HfRhPdZn (I-4m2) by PET-OMat-S (machine-learned potential) → average volume per atom 15.8 A^3/atom
tetragonal ordered Sn0.8Ge0.2Te (I4/mmm) by PBEsol → average volume per atom 30.1 A^3/atom
orthorhombic MoP2 (Cmc21), at 9 gigapascals by r²SCAN+rVV10 → average volume per atom 14.0 A^3/atom
rhombohedral ordered Hf0.5Zr0.5MoN2 (R3m) by r2SCAN → average volume per atom 11.0 A^3/atom
Mn6ZnGeN2 (P4/mmm) by LDA → average volume per atom 10.0 A^3/atom
Ru6PtPd (Fm-3m) by r2SCAN → average volume per atom 13.9 A^3/atom
orthorhombic Br3F (Cmc21), at 2 gigapascals by HSE06+D3 → average volume per atom 25.5 A^3/atom
trigonal N2TiZn (P3m1) by r2SCAN → average volume per atom 10.6 A^3/atom
monoclinic As4Ga2Sr3 (C2/c), +0.8% (100) biaxial strain by PBEsol → average volume per atom 26.8 A^3/atom
trigonal ordered Hf0.5Ti2.5C2 (P3m1), at 4 gigapascals by OFR2 → average volume per atom 12.3 A^3/atom
Ru3Co2Ag5 (R-3m) by PBEsol → average volume per atom 14.7 A^3/atom
tetragonal As2GePb (I-42d) by OFR2 → average volume per atom 25.6 A^3/atom
trigonal C2Nb3P2Sc (P3m1), -0.5% uniaxial strain parallel to [1-100] by HISS → average volume per atom 13.6 A^3/atom
chalcopyrite AlCuTe2 by HSE06 → average volume per atom 27.7 A^3/atom
NbB (Pnma) by HISS → average volume per atom 11.2 A^3/atom [observed: NbB (Cmcm): volume 11.39 Å³/atom (diffraction)]
monoclinic O4Rb4Ru (C2/m) by r2SCAN → average volume per atom 21.3 A^3/atom
monoclinic Bi3La6PS2 (C2/m) by HSE06 → average volume per atom 30.9 A^3/atom
NbIr (Pnma) by PBEsol → average volume per atom 15.8 A^3/atom [observed: NbIr (P4/mmm): volume 15.67 Å³/atom (diffraction)]
orthorhombic MoNbSi (Pnma), at 10 gigapascals by PET-OMAD-S (machine-learned potential) → average volume per atom 14.6 A^3/atom
orthorhombic ordered Ba0.75Ca0.25O (Cmmm) by r2SCAN → average volume per atom 19.4 A^3/atom
rhombohedral C2Cr2N3Ti3 (R3m) by PBEsol → average volume per atom 9.1 A^3/atom
trigonal BaMnNa2O8P2 (P-3m1) by r2SCAN → average volume per atom 12.7 A^3/atom
monoclinic ordered Al0.5Ga0.5In3N3As (Cm) by SevenNet-0 (machine-learned potential) → average volume per atom 17.4 A^3/atom
tetragonal Ge4La2Pt3Rh (P-4m2) by r2SCAN → average volume per atom 19.2 A^3/atom